Q: What does MS-B86bl give for substitutional Hg on the Na site in sodium hexafluorostannate (space group P-31m) (1 out of 6) (remark: doubtful: it includes the strain energy of another functional's geometry)?
A: The energy of substitution is 5.0 eV.

Task: estimate the DFT-HSE06 result for substitutional Ag on the Rh site in BaRh2Zn intermetallic (space group R-3m) (6.25% Ag substitution).
Answer: density of states within about 0.4 eV of the Fermi energy 0.311 states/eV per atom

Task: estimate the PET-OMat-S (machine-learned potential) result for substitutional Cd on the Al site in ordered In0.8Al0.2Sb (space group I-4) (1 out of 4).
Answer: energy of substitution 0.4 eV

Task: estimate the optB88-vdW result for A15 Ti3Au.
Answer: density of states within about 0.4 eV of the Fermi energy 1.153 states/eV per atom

Task: estimate the DFT-PBEsol result for substitutional Rb on the Cs site in tetragonal cesium superoxide (1 out of 8).
Answer: energy of substitution 0.1 eV

Q: What does r²SCAN+rVV10 give for a neutral Cs vacancy in Cs2PbCl2At2 (space group I4/mmm) (35-atom cell)?
A: The calculated maximum bandgap in the neighbourhood of the Fermi energy is 2.661 eV and the calculated electronic gap between occupied and empty levels is 0.000 eV.

In the lab, ZrW2O8 (alpha, cubic, P213) shows a bulk modulus of 74.5 GPa (300 K, resonant ultrasound).
Q: What does DFT-PBEsol give for ZrW2O8 (space group C2/m)?
A: The K0 is 27 GPa.

Task: estimate the DFT-HSE06 result for ordered CdS0.5Se0.5 (space group I-42d).
Answer: cell length a 6.014 Å, c lattice constant 12.04 Å, crystal density 5.124 g cm⁻³, mean NN distance 2.581 Å and average distance from Se to its 4 nearest neighbors 2.655 Å

Q: What does BEEF-vdW give for substitutional Zn on the Au site (site 1 of 2) in BaLaAu4 intermetallic (space group I-4m2) (1 out of 20) (remark: doubtful: it includes the strain energy of another functional's geometry)?
A: The energy of substitution is 0.3 eV.

Q: What does MACE-MPA-0 (machine-learned potential) give for In8MgSe7 (space group Cm) (middle pair) (remark: doubtful: it includes the strain energy of another functional's geometry)?
A: The E_int of the pair (< 0 for attraction) is -0.373 eV.

Q: What does DFT (LDA) give for substitutional Cl on the F site (site 3 of 3) in Ge2ZrF8 (space group C2/m) (1 out of 32) (remark: doubtful: it includes the strain energy of another functional's geometry)?
A: The energy of substitution is 2.4 eV.

Q: What does HISS give for a (100)-cut slab of SrMg2Ir2 intermetallic (slab thickness of about 11 Å, surface indexed in the ordered cell)?
A: The calculated energy band gap is 0.0 eV.